Calculated properties

crystal, symmetry, theory, cell volume per atom [Å³ per atom], observed
LiBiSe2, P-3m1, r2SCAN+rVV10, 24.0, -
rhombohedral TiTaNb2C2N2, R-3m, r2SCAN, 10.7, -
tetragonal La2O2Se, I4/mmm, r2SCAN, 20.7, La2O2Se (P-3m1): volume = 20.44 Å³/atom (diffraction)
rhombohedral Ac2CTe, R-3m, r2SCAN, 30.6, -
Ag2CdGeTe3Se, Cm, r2SCAN+rVV10, 30.1, -
orthorhombic YAl3O6, Cmcm, r2SCAN, 10.9, -
hexagonal BaC6F, P6_3/mmc, r2SCAN, 11.6, -
LiMg4Cd4, P-3m1, r2SCAN, 20.6, -